DFT results

| Crystal | Symmetry | Case | Theory | Remark | Result | experiment |
|---|---|---|---|---|---|---|
| Bi2SbAsSe3Te3 | - | ultrathin sheet, in-plane strain: +2%, biaxial | r2SCAN+SOC | doubtful | ionization potential 5.67 eV | - |
| W3MoSe8 | P-6m2, No. 187 | +2% uniaxial deformation along [11-20] | GFN1-xTB (tight binding) | - | volume 19.3 Å³ per atom | - |
| WS3 | Pm-3m, No. 221 | -1.2% (111) biaxial strain | rev-vdW-DF2 | - | volume 25.2 Å³ per atom | - |
| KInBrI | R3m, No. 160 | under 1.5 GPa | GLLB-SC | - | mean electron mass 0.47 electron masses | - |
| AgNi4In | P-6m2, No. 187 | - | PBEsol | - | density 9.711 g/cm³; mean distance to the nearest neighbour 2.452 Å; lattice constant a 4.239 Å; lattice constant c 5.026 Å; mean distance from the Ni site to its first shell of neighbours 2.677 Å | - |
| TaW3S8 | Pmm2, No. 25 | - | PBE+D3(BJ) | - | energy of formation -1.00 eV per atom | - |
| AgIn3 | Immm, No. 71 | - | PBEsol | - | volume 23.9 Å³ per atom | - |
| ZrO2 | Fm-3m, No. 225 | using the CeO2 cell parameters | PBE | - | mean distance to the nearest neighbour 2.369 Å; mean distance from the Zr site to its 8 nearest neighbours 2.369 Å | - |
| LaMnSi2 | Cmcm, No. 63 | +2% (010) biaxial strain | MACE-MPA-0 (machine-learned potential) | - | energy relative to the unstrained cell 6.730 meV/atom; mean in-plane stress, positive in tension 2.734 GPa | - |
| BaMnCu9P4 | C2/m, No. 12 | - | PBE | - | largest spin moment on one atom 3.170 μB | - |
| HgSnS2 | P4mm | - | rev-vdW-DF2 | - | mean Fermi velocity 8.159 10⁵ m/s | - |
| Ti3ZrSi4 | Pmmm, No. 47 | +1.6% (010) biaxial strain | PBEsol | - | volume 15.1 Å³ per atom | - |
| CsSnClI2 | Pmmm | -1.5% uniaxial strain along [010], other dimensions held | PBE | - | mean electron mass 0.81 electron masses | - |
| Li2HN | R3m, No. 160 | - | r²SCAN | - | volume 8.2 Å³ per atom | - |
| InCrV2O8 | C2/m, No. 12 | - | PBE | - | largest spin moment on one atom 2.839 μB | - |
| InBNSb | P3m1, No. 156 | -1.2% (0001) biaxial strain | PET-MAD-S 1.6 (machine-learned potential) | without LO-TO splitting | top optical phonon 874 cm⁻¹ | - |
| ZnCd2SnO5 | P3m1, No. 156 | using the ZnGe2SnO5 cell parameters | rev-vdW-DF2 | - | mean distance to the nearest neighbour 2.118 Å; mean distance from the Cd site to its 3 nearest neighbours 2.221 Å | - |
| Cs2RbYCl6 | Fm-3m | - | WC | - | mean electron mass 1.13 electron masses | - |
| Rb4SeS4 | P-43m, No. 215 | +1.5% shear deformation between [110] and [001] | PBE | - | calculated smallest direct gap 1.468 eV | - |
| GaTe | - | sheet, +0.5% biaxial strain in its plane | PBEsol | - | hole mass (harmonic mean over directions) 0.321 m_e; energy relative to the unstrained cell 0.222 meV/atom; mean in-plane stress, positive in tension 0.277 N/m | - |
| C | - | ultrathin sheet, uniaxial ε = -1.5% along the shortest lattice translation | PET-MAD-S 1.6 (machine-learned potential) | - | energy relative to the unstrained cell 5.507 meV/atom; uniaxial stress, positive in tension -4.601 N/m | - |
| LiSbTe2 | R-3m, No. 166 | - | HSE06@PBE | - | calculated band gap 1.04 eV | - |
| W2MoVS8 | Pmm2, No. 25 | - | GFN1-xTB (tight binding) | - | bulk modulus 52 GPa | - |
| InGaCuO4 | R3m, No. 160 | - | PBE+D3(BJ) | - | density of states within about 0.2 eV of the Fermi level 0.049 states/eV per atom; spin polarisation near the Fermi level -75.14 %; largest spin moment on one atom 0.716 μB | - |
| Be2Hf2AlSb | P-6m2, No. 187 | -0.8% (0001) biaxial strain | PET-OMAD-S (machine-learned potential) | - | energy relative to the unstrained cell 1.213 meV/atom; mean in-plane stress, positive in tension -1.535 GPa | - |
| Ti2SiGe | Pmmm, No. 47 | -2.4% (100) biaxial strain | PBE | - | longest distance from Si to its first shell of neighbours 2.868 Å; strain normal to the (100) plane 2.319 % | - |
| cubic CsMnF3 | Pm-3m, No. 221 | - | PBEsol0 | not the ground state | largest spin moment on one atom 4.663 μB | ordered moment 4.77 μB (for Mn, 10 K, neutron powder diffraction) |
| NaLiTiCoO4 | Cm, No. 8 | +1.5% shear deformation between [001] and [010] | PW91 | - | net moment 0.38 μB per atom | - |
| ScInN2 | Fd-3m, No. 227 | - | LDA | doubtful: it includes the strain energy of another functional's geometry | energy of formation -1.13 eV per atom | - |
| LiBeSb | P6_3/mmc, No. 194 | - | PBE | - | volume 19.6 Å³ per atom | LiBeSb (P63mc): volume 16.78 Å³/atom (diffraction) |
| ZrS2 | Fm-3m, No. 225 | - | PBEsol | - | mean Fermi velocity 3.444 10⁵ m/s | - |
| InGaS2 | - | ultrathin sheet, in-plane strain: -0.5%, biaxial | optB86b-vdW | doubtful | hole mass (harmonic mean over directions) 4.417 m_e | - |